DFT results

MS1 gives a neutral tin vacancy defect (Vac(Sn)) in F5 Sc1 Sn1 in C2/c (28-atom supercell) a calculated largest Eg near the Fermi energy of 2.844 eV and a calculated E_gap (HOMO-LUMO) of 2.844 eV.
HSE06+D3 predicts that S substituting for O in YOCl in R-3m (1 in 8) has a calculated largest Eg near the Fermi energy of 4.743 eV and a calculated E_gap (HOMO-LUMO) of 4.743 eV.
DD-RSH-CAM gives Ga1 In3 S4 in Pm a calculated largest Eg near the Fermi energy of 2.909 eV and a calculated E_gap (HOMO-LUMO) of 2.909 eV.
PBEsol predicts that gold on the silicon site (Au(Si)) in Mg2 O4 Si1 in Cmc2_1 (sublattice concentration 1/10) (remark: doubtful: the cell isn't fully relaxed) has a calculated largest Eg near the Fermi energy of 2.315 eV and a calculated E_gap (HOMO-LUMO) of 0.522 eV. As measured, undoped Mg2 O4 Si1 (forsterite, Pnma) has a band gap of 8.8 eV (298 K, approximate value).
HSE06 gives a neutral Mg vacancy in Mg2CdZn2Se5 in I-4m2 (30-atom cell) a calculated largest Eg near the Fermi energy of 1.902 eV, a calculated E_gap (HOMO-LUMO) of 0.000 eV, a net spin magnetic moment per cell of 2 Bohr magnetons and a maximum site-projected spin moment of 0.306 Bohr magnetons.
r2SCAN0 predicts that Ge1 Li4 Mg2 Si1 in Cmm2 (remark: doubtful) has a calculated largest Eg near the Fermi energy of 1.090 eV and a calculated E_gap (HOMO-LUMO) of 1.090 eV.
HSE06 gives hafnium on the copper site (Hf(Cu)) (site 1 of 2) in enargite-type Cu3PS4 (sublattice concentration 1/12) a calculated largest Eg near the Fermi energy of 0.523 eV, a calculated E_gap (HOMO-LUMO) of 0.408 eV, a net spin magnetic moment per cell of 1 Bohr magnetons and a maximum site-projected spin moment of 0.246 Bohr magnetons.
HSE06 gives zinc on the lithium site (Zn(Li)) in Li1 Na1 Po1 in P4/nmm (sublattice concentration 1/8) a calculated largest Eg near the Fermi energy of 1.081 eV and a calculated E_gap (HOMO-LUMO) of 0.000 eV.
TASK predicts that carbon on the nitrogen site (C(N)) (site 1 of 3) in Ga6 In1 N7 in R3 (sublattice concentration 1/14) has a calculated largest Eg near the Fermi energy of 1.599 eV and a calculated E_gap (HOMO-LUMO) of 0.293 eV.
DD-RSH-CAM predicts that a neutral selenium vacancy defect (Vac(Se)) (site 2 of 4) in Ga8 S3 Se4 Te1 in P3m1 (48-atom supercell) has a calculated largest Eg near the Fermi energy of 0.563 eV and a calculated E_gap (HOMO-LUMO) of 0.563 eV.
HSE06 predicts that As substituting for V in LaVO4 in P21/c (1 in 4) has a calculated largest Eg near the Fermi energy of 5.348 eV and a calculated E_gap (HOMO-LUMO) of 5.348 eV. When undoped LaVO4 (monoclinic monazite, P21/c) is measured, the band gap is 3.5 eV (powder).
HSE06 gives tantalum on the vanadium site (Ta(V)) (site 1 of 3) in Nb1 O10 V3 in Pm (8.33% Ta substitution) a calculated largest Eg near the Fermi energy of 3.274 eV and a calculated E_gap (HOMO-LUMO) of 3.274 eV.
PBEsol gives Br substituting for Se (4-fold site) in CaCr2Se4 in P2/m (1 in 16) (remark: doubtful: the moment doesn't fit the electron count, so bands are partly filled on this k-mesh) a calculated largest Eg near the Fermi energy of 0.433 eV and a calculated E_gap (HOMO-LUMO) of 0.000 eV.
LC-ωPBE gives calcium on the magnesium site (Ca(Mg)) in C1 Mg1 N2 in R-3m (sublattice concentration 1/16) a calculated largest Eg near the Fermi energy of 10.50 eV and a calculated E_gap (HOMO-LUMO) of 10.50 eV.
DD-PBE0 predicts that Zr substituting for Al (site 2 of 2) in CaAl2O4 in P21/m (1 in 8) has a calculated largest Eg near the Fermi energy of 5.152 eV, a calculated E_gap (HOMO-LUMO) of 2.490 eV and a net spin magnetic moment per cell of 1 Bohr magnetons.
TASK gives a neutral niobium-on-barium antisite (Nb(Ba)) in Ba2 La1 Nb1 O6 in R-3 (30-atom supercell) a calculated largest Eg near the Fermi energy of 2.568 eV and a calculated E_gap (HOMO-LUMO) of 0.000 eV.